Computed values

r2SCAN+SOC run on monoclinic AlZnCa in C2/m finished: volume = 21 Å³/atom
PET-OMAD-S (machine-learned potential) run on monoclinic GaCuTe2 in Cm finished: volume = 27 Å³/atom
MS-PBEl run on omega-Ti finished: volume = 17 Å³/atom [experiment: Ti (P63/mmc): volume = 17.66 Å³/atom (diffraction)]
MS2 run on cubic ZnScAl2 in F-43m finished: volume = 17 Å³/atom
BEEF-vdW run on YMn2Pb2 in I4/mmm (remark: not the ground state) finished: volume = 25 Å³/atom
revTPSS run on Mo2RuNi in Pmm2 finished: volume = 14 Å³/atom
DFT-PBEsol run on V3PtN in Pm-3m finished: volume = 12 Å³/atom
DFT-r2SCAN run on hexagonal HfBC in P6_3/mmc finished: volume = 9 Å³/atom
PET-OMAD-S (machine-learned potential) run on orthorhombic Zn5S3SeTe in Imm2 finished: volume = 21 Å³/atom
PET-OMAD-S (machine-learned potential) run on monoclinic MgGeP2O8 in C2/m finished: volume = 11 Å³/atom
DFT (LDA) run on tetragonal GeSi5 in I-4m2 finished: volume = 20 Å³/atom
DFT-HSE06 run on MgLaCu in P4/nmm finished: volume = 25 Å³/atom
rVV10 run on triclinic AgCuTe4O10 in P-1 finished: volume = 15 Å³/atom
GAM run on MgSc2Se4 in I-42m finished: volume = 31 Å³/atom
rSCAN run on trigonal Al3AgTi2 in P3m1 finished: volume = 17 Å³/atom
DFT-r2SCAN run on tetragonal RhRuBa2Si2 in P-4m2 (remark: doubtful: it relaxed to a cell whose proportions differ from the given one's by over 8%) finished: volume = 29 Å³/atom
rVV10 run on rhombohedral Sb2Se2Te in R3m, uniaxial strain ε = +1.2% along [1-100] finished: volume = 30 Å³/atom [experiment: unstrained Sb2Se2Te (R3m): volume = 28.79 Å³/atom (diffraction)]
PET-MAD-S 1.6 (machine-learned potential) run on PtTe in Cmcm finished: volume = 22 Å³/atom [experiment: PtTe (P63/mmc): volume = 19.93 Å³/atom (diffraction)]
MACE-MPA-0 (machine-learned potential) run on tetragonal Pt5TiP in P4/mmm finished: volume = 15 Å³/atom
HISS run on trigonal BaGe2 in P-3m1 finished: volume = 28 Å³/atom [experiment: BaGe2 (I41/amd): volume = 27.76 Å³/atom (diffraction)]
MS0 run on cubic diamond (C), uniaxial strain ε = +1.2% along [111] finished: volume = 6 Å³/atom [experiment: unstrained C (Fd-3m): volume = 5.67 Å³/atom (303 K, diffraction)]
DFT-r2SCAN run on monoclinic Bi2RbNaTe4 in C2 finished: volume = 40 Å³/atom
DFT (LDA) run on ZrP in Fm-3m finished: volume = 18 Å³/atom [experiment: volume = 18.30 Å³/atom (diffraction)]
DFT-r2SCAN run on orthorhombic Tl3NaBr4 in Cmmm, uniaxial strain ε = +2% along [010] finished: volume = 35 Å³/atom